Simulation summary

DFT-HSE06 gives Sb_Se in rhombohedral Pb2Cd2S3Se in R-3m, No. 166 (site fraction 1/4) a calculated largest spacing between adjacent energy levels near the Fermi level of 0.778 eV and a calculated energy separation between the highest filled and lowest empty states of 0.000 eV. DFT-PBEsol gives orthorhombic K2TlBr3 in Immm, No. 71 a volume of 35.1 Å³/atom. DFT-PBEsol gives Bi2InSbTe6 in Imm2 a volume of 31.5 Å³/atom. DFT-HSE06 predicts that Ti_V in Cu3Au-type VPt3 (site fraction 1/8) has a DOS near EF (about ±0.4 eV) of 0.438 states/eV per atom, a spin polarization near the Fermi level of 33.52 %, a total spin moment per cell of 9.277 μ_B and a highest spin magnetic moment among all atomic sites of 1.906 μ_B. MACE-MPA-0 (machine-learned potential) predicts that LuGaO3 in R-3c has a volume of 11.0 Å³/atom. r2SCAN+D3(BJ)-ATM predicts that Ge_B (site 2 of 2) in monoclinic BS2 in P21/c, No. 14 (site fraction 1/8) has a total spin moment per cell of 0.994 μ_B and a highest spin magnetic moment among all atomic sites of 0.099 μ_B. DFT-r2SCAN gives Ge_Si (next to 3 Hf and 6 Pt) in monoclinic Hf3Pt4Si4 in C2/m, No. 12 (site fraction 1/12) a length of lattice vector a of 7.880 Å, a cell length b of 13.01 Å, a lattice parameter c of 4.012 Å, an average bond length at the dopant site (9 nearest neighbors) of 2.674 Å and a ΔV/V (per-atom volumes) of 0.602 %. DFT-PBEsol predicts that Sb_P in tetragonal Ni5InP in P4/mmm, No. 123 (site fraction 1/4) (remark: doubtful: the average over energy may be far from the value at the Fermi level itself, and can even change the other way) has a DOS near EF (about ±0.4 eV) of 0.458 states/eV per atom. DFT-r2SCAN gives the (111) face of cubic Sc6Al2O in Fm-3m, No. 225 (slab thickness = 5.1 Å) a surface energy γ of 1.41 J m⁻². DFT-HSE06 gives the (100) face of monoclinic Pb4SnSe5 in C2/m, No. 12 (slab thickness = 6.2 Å) a surface energy γ of 0.40 J m⁻². PET-OMAD-S (machine-learned potential) gives orthorhombic HfRuSi in Pnma, No. 62 a formation energy of -0.94 eV per atom. DFT-HSE06 gives B3 BeTe a length of lattice vector a of 5.630 Å, a density ρ of 5.085 g cm⁻³, an average nearest-neighbour interatomic distance of 2.438 Å and a mean bond length at the Be site for 4-fold coordination of 2.438 Å. Measurements on it find a = 5.627 Å (zincblende) and a density of 5.09 g/cm³ (zincblende, calculated (X-ray) density). DFT-r2SCAN predicts that the (100) face of tetragonal ScPtIn2 in I4/mmm, No. 139 (slab thickness = 4.5 Å) has an E_vac − EF of 4.04 eV. DFT-PBEsol gives Sc substituting for Fe in epsilon-FeSi in P213 (1 in 32) a total spin moment per cell of 1.001 μ_B and a highest spin magnetic moment among all atomic sites of 0.151 μ_B. DFT-r2SCAN gives the (010) face of monoclinic Bi3SbSe6 in P21/m, No. 11 (slab thickness = 4.1 Å) an E_vac − E_VBM of 5.41 eV. MACE-MPA-0 (machine-learned potential) predicts that CrW5Os2S8 in P1 has a bulk modulus B of 146 GPa. DFT-PBEsol gives the (001) surface of ScCo4Sn2Ge4 in I-42m (8.3 Å film) an E_vac − EF of 4.84 eV. DFT-r2SCAN gives the (001) face of monoclinic RbHgSbSe3 in P21/c, No. 14 (slab thickness = 12.6 Å) an EA of 2.83 eV. DFT-HSE06 predicts that Sr_Ca in tetragonal CaLaPd5P2 in P4/mmm, No. 123 (site fraction 1/4) has a DOS near EF (about ±0.4 eV) of 0.171 states/eV per atom. DFT-HSE06 predicts that orthorhombic Ag11AuSn4 in Pmmm, No. 47 (intermediate pair) (remark: doubtful: it includes the strain energy of another functional's geometry) has a pair binding energy (negative = bound) of -0.019 eV. DFT-HSE06 predicts that the (100) surface of Hf2Ti2BiSb in I4mm (5.9 Å film) (remark: doubtful: it includes the strain energy of another functional's geometry) has a surface energy γ of 1.68 J m⁻². TASK gives Sb_Te (next to 1 Ga and 2 In) in a sheet of In2Ga4Te3S3 (x_Sb = 16.7%) (remark: doubtful) a total spin moment per cell of 0.333 μ_B and a highest spin magnetic moment among all atomic sites of 0.048 μ_B. DFT-PBEsol predicts that the (100) face of tetragonal Zr4PtGa in I422, No. 97 (slab thickness = 6.7 Å) has a DOS near EF (about ±0.2 eV) of 0.909 states/eV per atom. DFT-r2SCAN gives a two-dimensional structure of rhombohedral GeP in R-3m, No. 166 (layer count 2) a calculated lowest direct band-gap energy E_dir of 1.927 eV. Experimentally, bulk GeP (C2/m) has a band gap of 0.9 eV. PET-OMAD-S (machine-learned potential) predicts that CsKS2 in P-62m has a Debye temperature (elastic) of 183.7 K. TASK predicts that MgHgS2 in R-3m has a direction-averaged hole mass mh (harmonic mean) of 1.135 m_0. DD-PBE0 gives Sb_Te in cubic Rb3TeF in Pm-3m, No. 221 (site fraction 1/7) a calculated largest spacing between adjacent energy levels near the Fermi level of 2.196 eV, a calculated energy separation between the highest filled and lowest empty states of 0.000 eV, a total spin moment per cell of 1 μ_B and a highest spin magnetic moment among all atomic sites of 0.734 μ_B. DFT-HSE06 predicts that In_Zn in monoclinic Ca3Ni7Zn2 in C2/m, No. 12 (site fraction 1/6) has a DOS near EF (about ±0.4 eV) of 0.437 states/eV per atom. DFT-r2SCAN gives Sn_Pb (site 3 of 3) in monoclinic Pb4Hf3TiO12 in Pm, No. 6 (site fraction 1/8) a substitution energy E_sub of 0.35 eV. DFT (LDA) gives As_Cd in tetragonal CdIn2O4 in I41/amd, No. 141 (site fraction 1/4) a calculated largest spacing between adjacent energy levels near the Fermi level of 0.643 eV and a calculated energy separation between the highest filled and lowest empty states of 0.000 eV. PET-OMAD-S (machine-learned potential) predicts that La2PdAl6 in P-3m1 has a bulk modulus B of 78 GPa. DFT-PBEsol gives rhombohedral FrPtF6 in R-3m, No. 166 a DOS near EF (about ±0.4 eV) of 0.970 states/eV per atom.